We ran HSEsol on barium hexaferrite (BaM) and found that its mean atomic volume is 10.6 Å³/atom. Measurements on it find a volume of 10.55 Å³/atom (diffraction).

We ran LDA on geikielite (magnesium titanium trioxide) (R-3) and found that its mean atomic volume is 9.9 Å³/atom. In the lab, it shows a volume of 10.25 Å³/atom (diffraction).

When diamond-cubic Ge (Fd-3m) is calculated with B3LYP, the mean atomic volume is 24.0 Å³/atom. Experiment gives Ge (Fd-3m) a volume of 22.63 Å³/atom (diffraction).

When tetragonal spinel LiZnNbO4 (P4322) is calculated with r2SCAN, the mean atomic volume is 11.0 Å³/atom. Experimentally, it has a volume of 11.07 Å³/atom (293 K, diffraction).

We ran revTPSS on Pb$_5$Ge$_3$O$_{11}$ (PGO) (P3) and found that its mean atomic volume is 17.4 Å³/atom. When it is measured, the volume is 16.76 Å³/atom (diffraction).

We ran r2SCAN+D4 on Cu$_2$Mg (Fd-3m) and found that its mean atomic volume is 13.9 Å³/atom. Experiment gives it a volume of 14.42 Å³/atom (diffraction).

When HgF2 (Fm-3m) is calculated with optB88-vdW, the mean atomic volume is 14.7 Å³/atom. Experiment gives it a volume of 14.17 Å³/atom (diffraction).

When NiSO$_4$ (nickelous sulfate) (Cmcm) is calculated with MS2, the mean atomic volume is 10.7 Å³/atom. When it is measured, the volume is 10.68 Å³/atom (diffraction).

When monoclinic MoO2 (P21/c) is calculated with r2SCAN+U, the mean atomic volume is 11.6 Å³/atom. In experiments on it, the volume is 10.96 Å³/atom (diffraction).

When Ag$_2$WO$_4$ (disilver tungstate) (Pnn2) is calculated with PET-OMATPES (a learned potential that was trained on r2SCAN), at its own relaxed structure and not DFT's (remark: in space group Pnnm), the mean atomic volume is 13.5 Å³/atom.

We ran revPBE on ε-Cu3Sn (Cmcm) and found that its mean atomic volume is 15.0 Å³/atom. In experiments on it, the volume is 14.29 Å³/atom (293 K, diffraction).

When orthorhombic diruthenium trisilicide is calculated with HSE06+D3, the mean atomic volume is 13.1 Å³/atom. In experiments on Ru2Si3 (Pbcn), the volume is 13.45 Å³/atom (diffraction).

When erbium aluminum garnet (Er$_3$Al$_5$O$_{12}$) is calculated with MS2, the mean atomic volume is 10.6 Å³/atom. Measurements on it find a volume of 10.72 Å³/atom (102 K, diffraction).

We ran AFQMC on portlandite calcium dihydroxide (r2SCAN+rVV10 optimized structure) (remark: in a supercell of 15 atoms, carried to the infinite crystal by the RPA) and found that its mean atomic volume is 10.9 Å³/atom. Measurements on it find a volume of 10.96 Å³/atom (diffraction).

When chalcopyrite cadmium tin diarsenide (I-42d) is calculated with r2SCAN, the mean atomic volume is 28.4 Å³/atom.

We ran HSE06 on alpha-silver gallate (R-3m) and found that its mean atomic volume is 12.0 Å³/atom. In the lab, AgGaO2 (Pna21) shows a volume of 13.59 Å³/atom (293 K, diffraction).

We ran LAK on CaF2 (Fm-3m) and found that its mean atomic volume is 13.5 Å³/atom. Experiment gives it a volume of 13.58 Å³/atom (diffraction).

We ran HSE06+D3 on C$_6$Cr$_{23}$ (Fm-3m) and found that its mean atomic volume is 11.5 Å³/atom. In experiments on it, the volume is 10.41 Å³/atom (diffraction).

When antifluorite disodium selenide (Fm-3m) is calculated with rVV10, the mean atomic volume is 26.4 Å³/atom. When it is measured, the volume is 26.31 Å³/atom (diffraction).

We ran B3LYP on α-cobalt metal (P6$_3$/mmc) and found that its mean atomic volume is 11.1 Å³/atom. As measured, it has a volume of 11.07 Å³/atom (diffraction).

We ran SCAN on L21 Pd$_2$SnZr and found that its mean atomic volume is 17.7 Å³/atom.

We ran PBE on Fe3Si (Fm-3m) and found that its mean atomic volume is 11.0 Å³/atom. In the lab, it shows a volume of 11.24 Å³/atom (diffraction).

When LiInS$_2$ (lithium indium disulfide) (Pna2$_1$) is calculated with optB88-vdW, the mean atomic volume is 23.0 Å³/atom. As measured, it has a volume of 22.43 Å³/atom (diffraction).

When B$_4$Be$_4$Na$_2$O$_{11}$ (P1) is calculated with BLYP, the mean atomic volume is 10.1 Å³/atom.